Calculated properties

orthorhombic Zn2BeSSe2 [Imm2, orthorhombic], (100) facet, film 5.7 angstroms in thickness / DFT-HSE06 / calculated bandgap: 2.82 eV
hexagonal VTaB4 [P6/mmm, hexagonal], (11-20) facet, film 7.6 angstroms in thickness / optB88-vdW / calculated bandgap: 0.00 eV
orthorhombic Mg6S5Se [C222, orthorhombic] / DFT-HSE06 / calculated bandgap: 4.26 eV
tetragonal TaNa2RbSe4 [I-42m, tetragonal], (100) facet, film 7.5 angstroms in thickness / DFT-HSE06 / calculated bandgap: 3.08 eV
trigonal Ga2Ni2LaMg [P-3m1, trigonal], (11-20) facet, film 8.4 angstroms in thickness / DFT-r2SCAN / calculated bandgap: 0.00 eV
BaAlSiF [P4/nmm], (100) surface, 12.6 Å film / DFT-PBEsol / calculated bandgap: 0.00 eV
monoclinic GaAl3In2N6 [Pm, monoclinic] / SCAN+rVV10 / calculated bandgap: 1.59 eV
MoWS3Se, two-dimensional (2D) nanosheet / DFT-HSE06 / calculated bandgap: 2.06 eV
monoclinic Sr2GeF8 [C2/m, monoclinic] / DD-r2SCANH / calculated bandgap: 11.25 eV
triclinic Hg2Cd3STe4 [P1, triclinic], (010) facet, film 6.7 angstroms in thickness / DFT-PBEsol / calculated bandgap: 1.22 eV
orthorhombic Ga5PAs3Sb [Imm2, orthorhombic], (010) facet, film 8.1 angstroms in thickness / DFT-r2SCAN / calculated bandgap: 0.97 eV
cubic GaAu2Mn [Fm-3m, cubic], (110) facet, film 8.9 angstroms in thickness / DFT-HSE06 / calculated bandgap: 0.00 eV
tetragonal AuZr2Ge2 [P4/mbm, tetragonal], (100) facet, film 3.4 angstroms in thickness / DFT-HSE06 / calculated bandgap: 0.00 eV
cubic IrRuMnNb [F-43m, cubic], (110) facet, film 6.5 angstroms in thickness / DFT-HSE06 / calculated bandgap: 0.00 eV
Bi2O2BrI [P4mm], sheet, 1 layer / DFT-r2SCAN / calculated bandgap: 1.87 eV; vs expt.: bulk Bi2O2BrI (alloy, P4/nmm): band gap = 1.81 eV (diffuse-reflectance absorption edge)
RuNi3Cu2 [P3m1] / DFT-r2SCAN / calculated bandgap: 0.00 eV
monoclinic ZnCd3S3Te [Cm, monoclinic] / DFT-HSE06 / calculated bandgap: 1.19 eV
Ta5Fe [P4/mmm], (101) surface, 9.1 Å film / DFT-HSE06 / calculated bandgap: 0.00 eV
tetragonal Zn8Hf [I4/mmm, tetragonal] / vdW-DF-C09 / calculated bandgap: 0.00 eV
Ti [P6/mmm] / PBEsol+DMFT / calculated bandgap: 0.00 eV; vs expt.: Ti (P63/mmc): band gap = 0 eV (a metal, no gap)
Hf6ZrTi2 [P6/mmm] / DFT-HSE06 / calculated bandgap: 0.00 eV
triclinic Al8Ga2V [P-1, triclinic], (001) facet, film 6.9 angstroms in thickness / DFT (LDA) / calculated bandgap: 0.00 eV
orthorhombic ordered InP0.25As0.75 [Pmn2_1, orthorhombic], (100) facet, film 8.5 angstroms in thickness / HISS / calculated bandgap: 1.85 eV
monoclinic SnWS4 [Cm, monoclinic], two-dimensional (2D) nanosheet, 1-layer / r2SCAN+rVV10 / calculated bandgap: 0.00 eV
Cd3Zn2S2Se3 [R3m], (11-20) surface, 6.1 Å film / DFT-HSE06 / calculated bandgap: 2.66 eV
tetragonal Si2Ge [P4_32_12, tetragonal] / DD-RSH-CAM / calculated bandgap: 1.27 eV
cubic SnAl3V12 [Fm-3, cubic] / HISS / calculated bandgap: 0.00 eV
monoclinic PtTaS2Se2 [Cm, monoclinic], two-dimensional (2D) nanosheet, 2-layer / HSE12s / calculated bandgap: 0.00 eV
orthorhombic AlCoMnB2 [Amm2, orthorhombic], (010) facet, film 8.7 angstroms in thickness / HSEsol / calculated bandgap: 0.00 eV
tetragonal CuNiLaSi2 [I-4m2, tetragonal], (100) facet, film 8.2 angstroms in thickness / DFT-HSE06 / calculated bandgap: 0.00 eV
trigonal Ba2H3I [P-3m1, trigonal], (11-20) facet, film 8.9 angstroms in thickness / DFT-PBEsol / calculated bandgap: 2.50 eV
PdNb8, slab cut parallel to the (001) plane, ≈14-Å-thick layer, film plane {110} in the underlying cubic frame, outermost Nb exchanged for Ta / DFT-HSE06 / calculated bandgap: 0.00 eV